First-principles data

Experiment gives MgTa2O6 (P42/mnm) a band gap of 4.28 eV (absorption edge in optical transmission). According to PBEsol+U, magnesium tantalum oxide (MgTa<sub>2</sub>O<sub>6</sub>) in C2/m (remark: doubtful: the cells may differ in a second way, such as a distortion that only some of them made, so their differences needn't come from the stated change) has a calculated lowest direct bandgap of 4.396 eV.

According to r2SCAN, Cu2AlGaS4 in I-4 has a calculated lowest direct bandgap of 1.708 eV.

According to B1WC, Sn2SSeTe2 in C2 has a calculated lowest direct bandgap of 1.203 eV.

According to revPBE0, In7As2Sb5 in R3m (-1.5% uniaxial strain along [11-20]) has a calculated lowest direct bandgap of 0.342 eV, a strain energy of 1.847 meV atom⁻¹ and a uniaxial stress (tension positive) of -1.136 GPa.

At the r2SCAN+D3(BJ)-ATM level, potassium cadmium tin sulfide (K<sub>2</sub>CdSnS<sub>4</sub>) in I-42m (external pressure of 1.5 GPa) shows a calculated lowest direct bandgap of 2.793 eV.

According to LDA, LaH<sub>2</sub>I in P-3m1 (sheared by +5.4% between the [11-20] and [0001] axes) has a calculated lowest direct bandgap of 2.419 eV.

According to r2SCAN+D4, K2NiF4-type Ca<sub>2</sub>SiO<sub>4</sub> (uniaxial [110] strain of +2.4%) has a calculated lowest direct bandgap of 5.696 eV.

According to PBEsol+SOC, Mg<sub>3</sub>SSe<sub>2</sub> in Immm (biaxially strained by -1% in the (001) plane) has a calculated lowest direct bandgap of 1.886 eV.